Compound & Symmetry & Case & Theory & Computed energy band gap [eV] & lab value \\
\hline
monoclinic Ga$_2$S$_3$ & - & - & HSE & 3.00 & band gap = 3.05 eV (monoclinic, single crystal, 300 K, thermoreflectance) \\
ordered Hf$_{0.5}$Zr$_{0.5}$NiSi$_2$ & P4mm & 2 GPa & HSE & 0.00 & - \\
C8H4N2Se2 & P21/c & - & HSE06+D3 & 3.72 & - \\
Li2Ga2O3Te & C2 & - & DFT-LDA & 1.78 & - \\
Ca$_3$Mg$_6$Sb$_2$NAs$_3$ & P31m & - & TPSS & 1.50 & - \\
La$_{12}$Zn$_3$Al & P4/mmm & - & HSE & 0.00 & - \\
Cd$_4$SnO$_5$ & I4 & cell parameters taken from Cd$_4$ZnO$_5$ & SCAN+rVV10 & 1.10 & - \\
ordered Sc$_{0.25}$Ga$_{0.5}$Al$_{0.25}$N & Pm & - & GW (G₀W₀@PBE) & 3.90 & - \\
MgCu$_2$SiSSe$_3$ & P1 & P1 ordering, 67% unlike pairs & evGW0@r2SCAN & 2.12 & - \\
In$_2$Te$_5$ & Cmc2$_1$ & - & HSE & 1.23 & - \\
C$_{10}$H$_{12}$N$_2$Te$_4$ & P$\bar{1}$ & - & HSE06+D3(BJ) & 2.40 & - \\
C$_6$H$_3$F$_3$ & C2/c & 1.5 GPa & HSE12 & 5.78 & - \\